| formula | space group | system | functional | remark | calculated energy band gap [eV] | measured |
|---|---|---|---|---|---|---|
| hafnium tin antimonide Hf2SnSb3 | P-4m2, tetragonal | (100) in-plane biaxial strain of +0.75% | WC | - | 0.00 | - |
| Mn2FeNi | Pmm2 | - | AM05 | - | 0.00 | - |
| Al2Te2BrI | P1 | - | evGW0@r2SCAN | - | 3.39 | - |
| TiPdAu | I4mm | - | HSEsol | - | 0.00 | - |
| Cs2NaLiMn2Te4 | C222 | - | r²SCAN | not the ground state | 1.53 | - |
| intermetallic NbMoCuAl3 | R3m, rhombohedral | - | LAK | - | 0.00 | - |
| CrB-type niobium monoboride | Cmcm, orthorhombic | [001]–[010] shear strain: +3% | r²SCAN | - | 0.00 | unstrained NbB (B_f, Cmcm): band gap 0 eV (a metal, no gap) |
| Pt5Ge | C2/m | - | HSE | - | 0.00 | - |
| Sr2PbO4 | Cmce | on the lattice of Sr2SnO4 | B3LYP | - | 3.27 | unstrained Sr2PbO4 (orthorhombic Pbam): band gap 1.75 eV (powder, 300 K, UV-Vis diffuse reflectance) |
| zirconium tin oxide ZrSnO4 | Cmmm, orthorhombic | at p = 4 GPa | rSCAN | - | 2.94 | - |
| CuGaTeS | Cc, monoclinic | - | AM05 | - | 0.59 | - |
| indium gallium nitride InGaN2 | R3m, rhombohedral | - | GGA-PBEsol | doubtful: the gap is so narrow that the bands may be crossed or inverted | 0.10 | In0.5Ga0.5N (alloy, wurtzite, P63mc): band gap 1.75 eV (film, 295 K, optical absorption) |
| barium strontium scandium oxide Ba2SrSc4O9 | R-3m, rhombohedral | - | B3PW91 | - | 5.33 | - |
| rubidium sodium iodide Rb3Na2I5 | Immm, orthorhombic | - | LDA+U | - | 3.03 | - |
| intermetallic TaNi | P4/nmm, tetragonal | - | r2SCAN+rVV10 | - | 0.00 | - |
| hafnium zirconium tungsten nitride HfZr2WN4 | Pmm2, orthorhombic | - | HSE | - | 0.00 | - |
| barium copper oxide Ba2CuO3 | Immm, orthorhombic | - | GGA-PBEsol | - | 0.00 | - |
| intermetallic Hf2GaAl3 | R-3m, rhombohedral | - | HSE | - | 0.00 | - |
| Ga2Al2PAs3 | P3m1, trigonal | - | LDA | - | 1.07 | - |
| W2Mo2Te5SSe2 | Pm, monoclinic | - | DD-r2SCANH | - | 1.13 | - |
| zinc metastannate | C2/m, monoclinic | - | r2SCANh+SOC | - | 3.01 | ZnSnO3 (R-3): band gap 3.7 eV (powder, optical absorption) |
| HgPb2Sn3Te6 | C2/m | - | HSE | - | 0.00 | - |
| Rb2CsKAg4S4 | C2/m | -1% biaxial strain in the (100) plane | evGW0@r2SCAN | - | 1.23 | - |
| Cd2Si2AsP3 | C2 | - | GW (G0W0@HSE06) | - | 1.99 | - |